At the GW (G0W0@PBE) level, YGaIn₂N₄ (Pm) (+2% uniaxial strain along [001], other dimensions held) shows a computed minimum direct energy gap of 1.103 eV.
In the lab, unstrained BeO (P63mc) shows a volume of 6.90 Å³/atom (diffraction). At the SevenNet-l3i5+D3(BJ) (machine-learned potential) level, alpha-beryllium oxide (+1.2% biaxial strain in the (0001) plane) shows an atomic volume of 7 Å^3/atom.
According to PBE, brownmillerite In₂Sr₂O₅ (-2% uniaxial strain along [001]) has an energy difference ΔE with respect to the unstrained lattice of 2.548 meV/atom and a stress along the uniaxial loading direction (positive for tension) of -2.428 GPa.
According to PBE, GeHf5N8 (Pm) has an atomic volume of 15 Å^3/atom.
According to PET-OMAD-S (machine-learned potential), BiScO₂Te (I4mm) (-3% biaxial strain in the (110) plane) (remark: without LO-TO splitting) has a top zone-centre optical mode of 511 cm^-1.
According to CHGNet 0.3.0 (machine-learned potential), TaTiHf₂O₈ (P2) has a lowest q = 0 optical phonon frequency ν_opt (minus sign if imaginary) of 72.40 cm^-1.
At the PBE level, Zr4Ni2In5 (P2/m) shows a magnetic moment of 0.0 μ_B/atom.
Measurements on GaN (P63mc) find a volume of 11.52 Å³/atom (diffraction). According to PBE, zinc-blende gallium nitride has an atomic volume of 12 Å^3/atom.
At the PBEsol level, iron diantimonide (Pnnm) (remark: doubtful) shows a density of states within about 0.2 eV of the Fermi energy of 0.490 states/eV per atom.
At the PBEsol level, MoCSi (I4mm) (remark: without LO-TO splitting) shows a top zone-centre optical mode of 467 cm^-1.
According to r2SCAN, WTi3O8 (C2/m) has a density of states within about 0.4 eV of the Fermi energy of 0.380 states/eV per atom, a spin polarization near EF of 57.83 % and a highest spin magnetic moment among all atomic sites of 0.900 μB.
At the vdW-DF level, Al₆Ni₅Pd (C2/m) shows an atomic volume of 13 Å^3/atom.
According to PET-MAD-S 1.6 (machine-learned potential), AlLiCs₂I₆ (P4/mmm) has a shear modulus (VRH average) of 8.79 GPa, a Young's modulus E in the Hill approximation of 21.83 GPa, an elastic stiffness constant C11 of 28.06 GPa, an elastic stiffness constant C12 of 11.97 GPa, an elastic stiffness constant C13 of 6.57 GPa and an elastic stiffness constant C33 of 22.52 GPa.
According to PET-OMat-S (machine-learned potential), MoWGeSi₃ (Cm) (+4.5% uniaxial strain along [100], other dimensions held) has an energy difference ΔE with respect to the unstrained lattice of 32.50 meV/atom and a stress along the uniaxial loading direction (positive for tension) of 15.51 GPa.
According to PBE0, RuAsSb (Pmn2₁) has a computed E_gap of 1.3 eV.
At the r2SCAN level, W₃MoS₆Se₂ (Cm) (-1.6% uniaxial strain along [001]) shows a hole conductivity effective mass (directional harmonic mean) of 0.704 mₑ.